β-Mn2V2O7: theory against experiment

Volume: calculated: DFT (r2SCAN) 12.39 Å³/atom; PBE+U 13.34 Å³/atom; DFT-LDA 11.53 Å³/atom; r²SCAN+U 12.71 Å³/atom; hybrid DFT (HSE06) 12.86 Å³/atom; PET-OMat-S (machine-learned potential) 13.33 Å³/atom; DFT (PBEsol) 12.02 Å³/atom; MACE-MPA-0 (machine-learned potential) 13.51 Å³/atom; MN15 12.68 Å³/atom; r²SCAN+rVV10 12.25 Å³/atom; DFT (PBE) 12.63 Å³/atom; GAM 13.55 Å³/atom; PBEsol+U 12.6 Å³/atom; vdW-DF 13.16 Å³/atom | experiment: 12.85 Å³/atom (diffraction)
Band gap: calculated: PBEsol+DMFT 2.15 eV; PBE0 1.96 eV; DFT (PBEsol) 0.00 eV; vdW-DF 0.60 eV; GAM 1.27 eV; PW91 0.15 eV; DFT (PBE) 0.18 eV; hybrid DFT (HSE06) 2.62 eV; SCAN 0.33 eV; GW (G₀W₀@r²SCAN) 1.93 eV; MN15 4.59 eV; DFT (r2SCAN) 0.53 eV; WC+U 1.78 eV; G₀W₀@HSE06 2.64 eV | experiment: 1.75 eV (beta, monoclinic thortveitite-like, powder, UV-vis diffuse reflectance)
Density: calculated: hybrid DFT (HSE06) 3.8 g/cm³; PBE+U 3.64 g/cm³; DFT (r2SCAN) 3.94 g/cm³; DFT (PBE) 3.867 g/cm³; r²SCAN+U+rVV10 3.9 g/cm³; r²SCAN+U 3.84 g/cm³ | experiment: 3.79 g/cm³ (thortveitite type, pycnometry)